Compound	Space group	System	Theory	Remark	Calculated lowest direct band-gap energy E_dir [eV]	expt.
Al6As5Sb	P3m1, #156	(0001) in-plane biaxial strain of +1%, no out-of-plane cell relaxation	HSE06@PBE	-	1.252	-
h-ScN	-	-	GW (G₀W₀@PBE)	-	2.221	ScN (rock-salt, Fm-3m): smallest direct gap 2.1 eV
Ga4As3P	P-43m, #215	at the lattice parameters of Al4As3P	HSE06 hybrid DFT	-	1.414	Ga4As3P (alloy, F-43m): band gap 1.72 eV (film, photoluminescence)
wurtzite GaN	P63mc, #186	(0001) in-plane biaxial strain of +2%, no out-of-plane cell relaxation	HSE06+D3(BJ)	-	2.659	unstrained GaN (P63mc): band gap 3.39 eV (300 K)
TlNaO	P63mc, #186	+0.5% biaxial strain parallel to (0001)	r2SCAN meta-GGA	-	1.948	-
wurtzite SiGe	P63mc	+1.2% biaxial strain in the (0001) plane	r2SCAN meta-GGA	-	0.561	-
SnSi5Ge6	C2, #5	(010) in-plane biaxial strain of +2%, no out-of-plane cell relaxation	GFN1-xTB (tight binding)	-	0.584	-
BiSrO2I	Cmcm, #63	-	PBE+D3(BJ)	-	3.323	-
m-HfO2	-	-0.5% biaxial strain parallel to (100)	GW (G₀W₀@PBE)	-	5.579	unstrained HfO2 (monoclinic, P21/c): smallest direct gap 5.61 eV (powder, 300 K, diffuse reflectance)
GaNaSi2O6	C2/c, #15	under uniaxial strain of +2.25% in the [100] direction	HSE06@PBE	-	5.874	-
w-BN	P63mc, #186	+0.8% biaxial strain parallel to (10-10)	HSE06@PBE	-	9.922	BN (hexagonal (h-BN), P63/mmc): smallest direct gap 6.4 eV (film, 300 K, photocurrent spectroscopy)
Sn2CdO5	Cmcm, #63	-4.5% biaxial strain parallel to (001)	DFT (PBEsol)	-	0.958	-
ZrLi8O6	R-3, #148	+1.8% shear deformation between [11-20] and [1-100]	HSE06@PBE	-	7.208	-
Hf2ZrS4Se2	P3m1, #156	-1% biaxial strain parallel to (0001)	PBE0	-	2.683	-
SnPb3Te4	P4/mmm, #123	+1.2% biaxial strain parallel to (001)	r2SCAN meta-GGA	-	0.667	-
cubic ZrCs2I6	-	-	HSE06@PBE	-	2.919	-
ZnCd2Te3	I-4m2, #119	-	r2SCAN meta-GGA	-	1.294	-
HfZrSe4	P-3m1	-	DFT-LDA	doubtful: the gap is so narrow that the bands may be crossed or inverted	0.904	-
2H-WSe2	-	-2% biaxial strain parallel to (0001)	HSE06 hybrid DFT	doubtful: the step to a band edge, which was taken from another method's bands, may not hold here	2.347	unstrained WSe2 (2H, P63/mmc): smallest direct gap 1.71 eV (77 K, A exciton transition energy, exciton binding not added)
MoSeTe	P63mc, #186	-1% biaxial strain parallel to (0001)	r2SCAN meta-GGA	-	1.402	-
Mo4S3O5	-	sheet	r2SCAN meta-GGA	-	1.854	-
Ge5Si3	P3m1, #156	-	DFT (PBE)	-	0.340	-
Zn2As2O7	C2/m, #12	under uniaxial strain of -1% in the [010] direction	PBE+D3	-	2.586	-
Ta2ScYO8	P2, #3	-	HSE03	-	5.546	-
Ga3InSb4	P-43m, #215	-	B3LYP	doubtful: the run may have ended in a false, metastable or unconverged electronic or spin state	0.631	Ga0.75In0.25Sb (alloy, F-43m): band gap 0.5 eV (polycrystal, 300 K, electrical and optical)
Ga2PAs	Cm, #8	-	HSE06@PBE	-	1.684	GaP0.5As0.5 (alloy, F-43m): smallest direct gap 2.04 eV (polycrystal, 1e+17 carriers per cm³, 300 K, electroreflectance)
anatase (TiO2)	-	under uniaxial strain of +2% in the [001] direction, other dimensions fixed	GW (G₀W₀@PBE)	-	4.022	unstrained TiO2 (anatase, I41/amd): smallest direct gap 3.98 eV (experiment quoted from earlier work)
Sb2Se3	-	sheet	HSE06@PBE	doubtful: the step to a band edge, which was taken from another method's bands, may not hold here	1.347	-
laurite (RuS2)	-	under uniaxial strain of -4.5% in the [111] direction, other dimensions fixed	HSE06@PBE	-	2.019	unstrained RuS2 (Pa-3): smallest direct gap 1.85 eV
TaAlO4	C2/m, #12	+4.5% shear deformation between [010] and [001]	DFT (PBE)	-	4.375	-
2H delafossite AlCuO2	-	-1% biaxial strain parallel to (0001)	HSE06 hybrid DFT	-	3.909	-
BiSbSeTe2	-	sheet, -1.5% biaxial strain in its plane	DFT (PBEsol)	-	1.085	-